When Ag3BS3 (C2/c) is calculated with r²SCAN, the electron effective mass at 20° from [101] is 0.32 m_0, the effective electron mass in the b direction is 0.40 m_0 and the electron effective mass at 3° from [10−1] is 0.50 m_0.
When Ca3As2P (P-62m) is calculated with r²SCAN+rVV10, the ab-plane effective electron mass is 2.8 m_0 and the electron effective mass along the c axis is 0.066 m_0.
When C<sub>11</sub>H<sub>10</sub>Cl<sub>2</sub>N<sub>2</sub>O<sub>9</sub> (P2<sub>1</sub>2<sub>1</sub>2) is calculated with r²SCAN+rVV10, the electron effective mass along a is 2.8 m_0 and the electron effective mass along the c axis is 3.5 m_0.
When Ca<sub>3</sub>Ti<sub>5</sub>O<sub>12</sub> (C2/c) is calculated with r²SCAN+U, the effective electron mass at 9° to the c direction is 4.7 m_0, the effective electron mass in the b direction is 8.1 m_0 and the electron effective mass m* along a direction tilted 9° from the reciprocal axis a* is 9.5 m_0.
When LiScPaSe<sub>4</sub> (Imma) is calculated with r²SCAN+rVV10, the electron effective mass along a is 0.79 m_0, the electron effective mass along the c axis is 0.98 m_0 and the effective electron mass in the b direction is 1.2 m_0.
We ran r²SCAN+rVV10 on ZnTeI (C2/m) and found that its electron effective mass at 8° from [101] is 0.20 m_0, its electron effective mass at 21° from [10−1] is 0.83 m_0 and its effective electron mass in the b direction is 0.84 m_0.
When In<sub>2</sub>ZrF<sub>11</sub> (Ibam) is calculated with r²SCAN, the effective electron mass in the b direction is 14 m_0.
We ran r²SCAN+rVV10 on Te (P63mc) and found that its ab-plane effective electron mass is 0.085 m_0 and its electron effective mass along the c axis is 0.13 m_0. In experiments on Te (P3121), the electron mass is 0.104 m_e (in the basal plane) and the electron mass is 0.07 m_e (along c).
We ran r²SCAN+rVV10 on RbNbOI<sub>4</sub> (C2) and found that its effective electron mass at 13° to the c direction is 0.78 m_0, its electron effective mass m* along a direction tilted 13° from the reciprocal axis a* is 4.3 m_0 and its effective electron mass in the b direction is 5.2 m_0.
When Sr<sub>5</sub>N<sub>2</sub>S<sub>2</sub> (C2/m) is calculated with r²SCAN+rVV10, the effective electron mass at 8° to the c direction is 0.26 m_0, the effective electron mass in the b direction is 0.35 m_0 and the electron effective mass m* along a direction tilted 8° from the reciprocal axis a* is 0.47 m_0.
When AcHgH2F8 (P-1) is calculated with r²SCAN, the electron effective mass at 8° from [110] is 8.8 m_0 and the electron effective mass at 12° from [1−10] is 43 m_0.
When Pd<sub>3</sub>As<sub>2</sub>S<sub>8</sub> (P-3m1) is calculated with r²SCAN+rVV10, the ab-plane effective electron mass is 0.42 m_0 and the electron effective mass along the c axis is 0.91 m_0.
When NaSrP<sub>3</sub>O<sub>9</sub> (P-1) is calculated with r²SCAN, the conduction-band effective mass at 6° from the a axis is 0.48 m_0, the electron effective mass at 22° from [1−1−1] is 0.51 m_0 and the electron effective mass at 20° from [01−1] is 0.58 m_0.
When Zr<sub>3</sub>TiSe<sub>8</sub> (R-3m) is calculated with r²SCAN+rVV10, the ab-plane effective electron mass is 0.49 m_0 and the electron effective mass along the c axis is 1.5 m_0.
When Mn(NH<sub>2</sub>)<sub>2</sub>F<sub>2</sub> (C2/m) is calculated with r²SCAN+rVV10, the effective electron mass in the b direction is 1.0 m_0, the conduction-band effective mass at 7° from the a axis is 16 m_0 and the electron effective mass at 7° from the normal to the ab plane is 33 m_0.
When AgMgF<sub>4</sub> (P2<sub>1</sub>/c) is calculated with r²SCAN, the electron effective mass along the c axis is 11 m_0.
We ran r²SCAN+U on SrCaCoO<sub>4</sub> (P-1) and found that its electron effective mass at 17° from [1−1−1] is 28 m_0.
We ran r²SCAN+rVV10 on Ba<sub>2</sub>HoInS<sub>5</sub> (Cmc2<sub>1</sub>) and found that its electron effective mass along a is 0.22 m_0, its electron effective mass along the c axis is 0.39 m_0 and its effective electron mass in the b direction is 0.66 m_0.
When C<sub>4</sub>H<sub>10</sub>Sb (P-1) is calculated with r²SCAN+rVV10, the electron effective mass along a is 0.076 m_0 and the electron effective mass at 8° from [011] is 2.6 m_0.
When LiZn<sub>2</sub>InTe<sub>4</sub> (I-42m) is calculated with r²SCAN+rVV10, the ab-plane effective electron mass is 0.17 m_0 and the electron effective mass along the c axis is 0.20 m_0.
We ran r²SCAN+rVV10 on C19H14N2O4 (P-1) and found that its electron effective mass m<sub>e</sub>* (18° off the b-axis) is 1.2 m_0, its electron effective mass m* along a direction tilted 18° from the reciprocal axis a* is 2.8 m_0 and its effective electron mass at 8° to the c direction is 6.5 m_0.
When KTP-type KSnO(PO<sub>4</sub>) is calculated with r²SCAN, the electron effective mass along the c axis is 0.44 m_0, the effective electron mass in the b direction is 0.48 m_0 and the electron effective mass along a is 0.53 m_0.
When C<sub>10</sub>H<sub>16</sub>N<sub>6</sub>S (P-1) is calculated with r²SCAN+rVV10, the electron effective mass at 20° from [1−10] is 8.7 m_0 and the electron effective mass m* along a direction tilted 22° from the reciprocal axis a* is 10 m_0.
When Tl<sub>2</sub>Cd(CO<sub>3</sub>)<sub>2</sub> (R-3m) is calculated with r²SCAN+rVV10, the ab-plane effective electron mass is 0.48 m_0 and the electron effective mass along the c axis is 1.5 m_0.